When CuAlCr2S6 [R3] is calculated with PBE, the largest local spin magnetic moment μ_spin is 2.450 μ_B.
We ran LDA on MnPS3 [C2/m] (-0.75% [010] uniaxial strain) and found that its largest local spin magnetic moment μ_spin is 4.515 μ_B. In the lab, unstrained MnPS3 (monoclinic layered, antiferromagnetic, C2/m) shows an ordered moment of 4.43 μB (for Mn, neutron powder diffraction).